DFT results

We ran rVV10 on orthorhombic CH₃Cl in No. 36 (1.5 GPa) (remark: without LO-TO splitting) and found that its highest Γ-point phonon frequency is 3108 cm-1.
When tetragonal InAl₂BN₄ in No. 111 is calculated with PBEsol on HSE06 bands + spin-orbit coupling, the basal-plane μp at 300 K is 112.7 cm² V⁻¹ s⁻¹, the hole drift mobility μp (∥ c, T = 300 K) is 340.1 cm² V⁻¹ s⁻¹, the mean in-plane hole mobility at 300 K (plane of strain) is 112.7 cm² V⁻¹ s⁻¹ and the μp normal to the strained plane at 300 K is 340.1 cm² V⁻¹ s⁻¹.
When trigonal Zn₈SeTe₇ in No. 156 is calculated with r2SCAN, the lattice constant a is 4.277 angstrom, the unit-cell edge length c is 28.13 angstrom, the theoretical density is 5.572 g/cc and the average distance from each atom to its closest neighbor is 2.609 angstrom.
When tetragonal Ta₅Pd₂ in No. 139 (biaxially strained by +2.4% in the (001) plane) is calculated with LDA, the N(E) within ~0.2 eV of EF is 0.902 states/eV per atom.
We ran PBEsol on rhombohedral CaIn₂PbBr₆ in No. 146 and found that its average electronic part of the relative permittivity is 4.473, its orientationally averaged refractive index in the long-wavelength limit is 2.115 and its double refraction (ne − no) is -0.050.
We ran r2SCAN on TlGa2AlAs4 in I-42m (remark: without LO-TO splitting) and found that its highest Γ-point phonon frequency is 370 cm-1.
We ran r2SCAN on hexagonal Sc₃PtGa₃Si₂ in No. 189 and found that its N(E) within ~0.2 eV of EF is 0.410 states/eV per atom.
When ScAlRu2 in Fm-3m is calculated with AM05, the N(E) within ~0.4 eV of EF is 0.939 states/eV per atom and the alloy formation enthalpy from the Pm-3m parent compounds ScRu and AlRu is 18.47 meV atom⁻¹.
As measured, LaCuO2 (R-3m) has a volume of 18.10 Å³/atom (diffraction). When hexagonal LaCuO₂ in No. 194 is calculated with r2SCAN, the atomic volume is 18 A^3/atom.
We ran optB88-vdW on HfMoSn2S8 in C2/m (+1.5% biaxial strain in the (010) plane, other dimensions held) and found that its N(E) within ~0.4 eV of EF is 0.469 states/eV per atom, its strain-induced change in total energy is 3.196 meV atom⁻¹ and its half-trace of the in-plane stress tensor (compression negative) is 1.442 GPa.
As measured, unstrained WS2 (R3m) has a volume of 17.74 Å³/atom (diffraction). When 3R-WS2 in R3m (+2.4% uniaxial strain along [1-100]) is calculated with r²SCAN+D3(BJ), the atomic volume is 18 A^3/atom.
We ran HISS on orthorhombic CsKCaBrI₃ in No. 44 and found that its CBM effective mass is 0.36 mₑ.